Simulation summary

## In4SbAs3 (space group #215)
DFT-PBE results
bulk modulus: 46 GPa

## NiGaAs (space group F-43m)
DFT (LDA) results
bulk modulus: 133 GPa

## BaSrTiSnO6 (space group #216)
rigid-ion Morse (force field) results
bulk modulus: 160 GPa

## Cd2ZnSe2Te (space group #71)
PET-OMat-S (machine-learned potential) results
bulk modulus: 55 GPa

## Ti2ZrNbSi4 (space group #6)
PET-OMat-S (machine-learned potential) results
bulk modulus: 151 GPa

## W2Si3C5 (space group #119)
PET-OMAD-S (machine-learned potential) results
bulk modulus: 229 GPa

## Ge2C (space group #227)
PET-OMAD-S (machine-learned potential) results
bulk modulus: 57 GPa

## rock salt zirconium(III) nitride
revPBE results
bulk modulus: 242 GPa
measured: bulk modulus 249 GPa (cubic rocksalt)

## antifluorite Mg2Sn (space group Fm-3m)
PET-MAD-S 1.6+D3(BJ) (machine-learned potential) results
bulk modulus: 46 GPa
measured: bulk modulus 41.3 GPa (single crystal, from measured single-crystal elastic constants)

## CaAu2Cd (space group #225)
PET-OMat-S (machine-learned potential) results
bulk modulus: 62 GPa

## zirconium titanate (ZrTiO4) (space group #186)
DFT-PBEsol results
bulk modulus: 89 GPa
measured: ZrTiO4 (columbite-type (alpha-PbO2), disordered cations, Pbcn): bulk modulus 144 GPa (ceramic, 300 K, high-pressure x-ray diffraction)

## barium ferroniobate (Ba2FeNbO6) (space group #38)
CHGNet 0.3.0 (machine-learned potential) results
bulk modulus: 118 GPa

## CGeSi14 (space group #111)
MACE-MPA-0 (machine-learned potential) results
bulk modulus: 75 GPa

## SrCaHf2O6 (space group #123)
MACE-MPA-0 (machine-learned potential) results
bulk modulus: 167 GPa

## tristrontium tellurate (Sr3TeO6) (space group #148)
DFT-PBEsol results
bulk modulus: 102 GPa

## chalcopyrite cadmium tin diarsenide
DFT (LDA) results
bulk modulus: 59 GPa